Simulation summary

When HgMg2S2Te (space group P3m1) (+1% uniaxial strain along [0001]) is calculated with GGA-PBEsol, the V/N is 26.6 Å3/atom. We ran GGA-PBEsol on Mg2Sn5S5Se2 (space group R3m, #160) (-2.4% equibiaxial strain in (10-10)) and found that its V/N is 22.2 Å3/atom. We ran N12 on In4ZrTe4 (space group P-1, #2) (+1% axial strain in the [001] direction) and found that its V/N is 30.4 Å3/atom. When BaCaTaNbO6 (space group F-43m, #216) (+2% axial strain in the [001] direction) is calculated with r²SCAN, the V/N is 13.4 Å3/atom. When Mg2NiO3 (space group P-3m1, #164) is calculated with rigid-ion Morse (force field), the V/N is 9.4 Å3/atom. We ran r2SCAN+rVV10 on Sn2GeZnSe4 (space group Pm, #6) and found that its V/N is 26.3 Å3/atom. We ran HSEsol+SOC on CaLaSe2 (space group P4/mmm, #123) (+0.75% equibiaxial strain in (001)) and found that its V/N is 26.9 Å3/atom. When Hf2Al2NbN5 (space group R-3m) is calculated with r2SCAN+SOC, the V/N is 10.2 Å3/atom. We ran GGA-PBEsol on CsMg3CdSb3 (space group Pmm2) and found that its V/N is 31.2 Å3/atom. When TaSb2PO10 (space group Fmmm) (at 8 GPa) is calculated with LDA, the V/N is 10.8 Å3/atom. We ran r²SCAN on PbCdZnSe3 (space group P3m1, #156) and found that its V/N is 29.7 Å3/atom. We ran LDA on CaMgNiGa2 (space group P4/mmm, #123) (P = 6 GPa) and found that its V/N is 17.6 Å3/atom. When Ag2CuSn (space group Fm-3m, #225) is calculated with SevenNet-0 (machine-learned potential), the V/N is 18.0 Å3/atom. When BaNiSe2O8 (space group R-3, #148) is calculated with GGA-PBEsol, the V/N is 13.3 Å3/atom. When BaAgCu2 (space group R-3m, #166) is calculated with MS-PBEl, the V/N is 23.6 Å3/atom. We ran PET-OMAD-S (machine-learned potential) on V3WTi2C6 (space group P-3m1, #164) and found that its V/N is 9.4 Å3/atom. When InMnGaCl6 (space group P312) is calculated with MS2, the V/N is 27.6 Å3/atom. We ran HSE on YRu2Cd3 (space group P6/mmm, #191) (P = 5 GPa) and found that its V/N is 19.1 Å3/atom. In the lab, V3CAs (Cmcm) shows a volume of 12.21 Å³/atom (diffraction). When V3CAs (space group Cmcm, #63) is calculated with GGA-PBEsol, the V/N is 11.7 Å3/atom. We ran SevenNet-0 (machine-learned potential) on CaCoRuGe2 (space group C2, #5) and found that its V/N is 17.6 Å3/atom. We ran r²SCAN on Pt2Ir3Al5 (space group P4/mmm, #123) and found that its V/N is 13.9 Å3/atom. When tin(IV) sulfide (SnS2) (space group P42/nmc, #137) is calculated with r2SCAN+D3(BJ), the V/N is 25.9 Å3/atom. We ran GGA-PBEsol on Pd2Ni3GeSi3 (space group Amm2, #38) and found that its V/N is 12.8 Å3/atom. We ran r²SCAN on Ni3Ga (space group I4/mmm) and found that its V/N is 11.1 Å3/atom.